Q: What does PBE+D3(BJ) give for Zn replacing Ga (site 2 of 4) in Ga4Se3S in P3m1, No. 156 (sublattice concentration 1/16)?
A: The length of lattice vector a is 3.751 Å, the c is 15.60 Å, the average nearest-neighbor distance at the 4-coordinate dopant site is 2.384 Å and the relative variation of the volume per atom is -1.383 %.

Q: What does DFT (PBE) give for the neutral Ir vacancy in IrTiO4 in Cmmm, No. 65 (24 atoms per supercell, pure elements as reference) (remark: doubtful: it includes the strain energy of another functional's geometry)?
A: The formation enthalpy is 2.94 eV.

Q: What does HSE06 hybrid DFT give for VGaS4 (110) in Cmcm, No. 63 (16.9 Å thick film)?
A: The ionization potential (IP) is 4.94 eV.

Task: estimate the vdW-DF-cx result for MoW (100) in Cmmm, No. 65 (11.1 Å thick film).
Answer: DOS within ~0.2 eV of EF 0.899 states/eV per atom

Task: estimate the SevenNet-l3i5 (machine-learned potential) result for Hf2MgO5 (001) in Cmcm, No. 63 (5.2 Å thick film).
Answer: γ_surf 1.64 J/m2

Task: estimate the r2SCAN meta-GGA result for a neutral Ta vacancy (site 1 of 2) in KLiTa2O6 in R3 (30-atom cell, from the pure elements).
Answer: formation enthalpy 17.12 eV

Q: What does HSE03 give for Se replacing Br in a sheet of Sc2F3Br3 (sublattice concentration 1/12)?
A: The calculated max. energy gap near EF is 2.103 eV, the calculated energy gap between occupied and unoccupied states is 1.634 eV, the total magnetization of the cell is 1 μ_B and the maximum site-projected spin moment is 0.507 μ_B.

Q: What does DFT (PBE) give for a 2D sheet of Janus PtSSe in P3m1, No. 156 (3 layers thick) (remark: doubtful)?
A: The work function is 5.41 eV.

Q: What does DFT (PBEsol) give for Te replacing I in potassium tetrafluoroiodate (KIF4) in Fmmm, No. 69 (sublattice concentration 1/4) (remark: doubtful)?
A: The calculated max. energy gap near EF is 1.116 eV.

Q: What does DFT (PBEsol) give for Co2TaTiSi2 (100) in Pmn21, No. 31 (3.6 Å thick film)?
A: The DOS within ~0.2 eV of EF is 0.964 states/eV per atom.

Task: estimate the DFT (PBE) result for the (001) surface of rock-salt AgCl in Fm-3m (11.2 Å film).
Answer: conduction band minimum below the vacuum level 4.49 eV
Experiment gives AgCl (Fm-3m) an electron affinity of 3 eV.

Q: What does PBE+D3(BJ) give for the neutral Se vacancy (next to 2 Mo and 1 Ta) in MoWTa2Se8 in Pmm2, No. 25 (24 atoms per supercell, pure elements as reference)?
A: The formation enthalpy is 3.05 eV.

Task: estimate the DFT-LDA result for the (100) surface of MoWSi4 in Cmmm (9.0 Å film).
Answer: calculated VBM–CBM gap 0.00 eV

Task: estimate the DFT-LDA result for the (11-20) surface of CSi3 in P3m1 (10.1 Å film).
Answer: work function 4.81 eV

Task: estimate the DFT (PBE) result for a (11-20)-oriented surface of chromium nitride (CrN) in P-6m2, No. 187 (5.4 Å thick film).
Answer: mean nearest-neighbor separation 1.929 Å, slab thickness d between the centres of the outermost atoms 3.952 Å and smallest interatomic separation 1.887 Å

Q: What does PET-OMat-S (machine-learned potential) give for Hg2CdTe3 (010) in Imm2, No. 44 (6.9 Å thick film)?
A: The γ_surf is 0.12 J/m2.

Q: What does SCAN give for a neutral Ta vacancy in ScTaO4 in Pc (24-atom cell)?
A: The calculated max. energy gap near EF is 2.347 eV and the calculated energy gap between occupied and unoccupied states is 0.985 eV.

Task: estimate the AM05 result for the neutral Ti vacancy (site 2 of 2) in Ti3ZrO8 in C222, No. 21 (periodic cell with 36 atoms) (remark: doubtful).
Answer: total magnetization of the cell 3.999 μ_B

Q: What does r2SCAN meta-GGA give for Cu2BaAs2 in I4/mmm, No. 139?
A: The DOS within ~0.4 eV of EF is 0.451 states/eV per atom.

Q: What does r2SCAN meta-GGA give for Se replacing S (next to 1 Hg and 3 Zn) in ZnHgS2 in P63mc, No. 186 (sublattice concentration 1/16)?
A: The substitution energy E_sub is 0.11 eV.

Task: estimate the revPBE result for a (001)-oriented surface of aurostibite (gold diantimonide) (6.8 Å thick film).
Answer: DOS within ~0.2 eV of EF 0.660 states/eV per atom

Q: What does DFT (PBEsol) give for D019 GaFe3 (0001) in P63/mmc, No. 194 (6.2 Å thick film)?
A: The mean nearest-neighbor separation is 2.478 Å, the slab thickness d between the centres of the outermost atoms is 4.526 Å and the smallest interatomic separation is 2.457 Å.

Task: estimate the DFT (PBE) result for rock-salt tin selenide (001) in Fm-3m, No. 225 (8.9 Å thick film).
Answer: calculated VBM–CBM gap 0.22 eV
Experimentally, bulk SnSe (orthorhombic distorted rocksalt) has a band gap of 0.9 eV.

Q: What does revPBE+D3(BJ) give for AgSrAs (11-20) in P63/mmc, No. 194 (4.4 Å thick film) (remark: doubtful: it includes the strain energy of another functional's geometry)?
A: The γ_surf is 1.21 J/m2.

Q: What does DFT (PBE) give for the (100) surface of CoNiCu in Imm2 (6.1 Å film) (remark: doubtful: it includes the strain energy of another functional's geometry)?
A: The γ_surf is 2.06 J/m2.

Q: What does DFT (PBE) give for the (100) surface of Mg3NP in Pnma (5.9 Å film)?
A: The ionization potential (IP) is 3.96 eV.

Q: What does rigid-ion Morse (force field) give for ilmenite-type nickel titanate?
A: The atomic volume is 10.4 A^3/atom.
In experiments on it, the volume is 10.08 Å³/atom (diffraction).

Q: What does DFT (PBE) give for orthorhombic cadmium stannate (010) (5.0 Å thick film)?
A: The γ_surf is 0.97 J/m2.

Task: estimate the DFT-LDA result for WMo2VS8 in Pmm2 (remark: doubtful: it includes the strain energy of another functional's geometry).
Answer: heat of formation -1.07 eV per atom

Task: estimate the rVV10 result for a 2D sheet of 1T-tantalum disulfide (3 layers thick).
Answer: work function 5.21 eV
As measured, TaS2 (P-3m1) has a work function of 5.2 eV.

Q: What does DFT-LDA give for Br replacing Te (4-fold site) in a sheet of lanthanum tritelluride (LaTe3) (sublattice concentration 1/24)?
A: The substitution energy E_sub is -2.19 eV.

Q: What does DFT (PBEsol) give for Cd replacing In in In3SrLiP4 in P-43m, No. 215 (8.33% Cd-doped)?
A: The length of lattice vector a is 6.150 Å, the average nearest-neighbor distance at the 4-coordinate dopant site is 2.627 Å and the relative variation of the volume per atom is 0.038 %.